## BeCo2Ge [Fm-3m]
DFT (PBE) results
DOS within ~0.2 eV of E_F: 0.498 states/eV per atom
mean Fermi velocity ⟨v_F⟩: 2.871 10⁵ m/s

## LaZnSbS [P4/nmm]
DFT (PBE) results
average volume per atom: 25.7 Å³ per atom

## GdLiAl3 [I4mm]
MACE-MPA-0 (machine-learned potential) results
average volume per atom: 19.4 Å³ per atom

## Sn2GeTe3 [P-3m1], +2.4% uniaxial deformation along [1-100]
r²SCAN+SOC results
average volume per atom: 30.6 Å³ per atom

## PbHfO3 [R3m]
DFT-LDA results
average volume per atom: 13.8 Å³ per atom
experimental value: PbHfO3 (Pbam): volume = 13.97 Å³/atom (diffraction)

## WNbSi2 [Immm], on the lattice of TiNbSi2
DFT (PBEsol) results
mean NN distance: 2.572 Å
average of the 12 shortest interatomic distances from the W site: 2.784 Å

## NaLiSb2F12 [R-3m], ε_biax = +0.8% in the (10-10) plane
RPBE results
strain energy per atom: 0.230 meV per atom
mean in-plane stress (negative in compression): 0.229 GPa

## K2S [Fm-3m]
DFT (PBE) results
theoretical band gap: 2.35 eV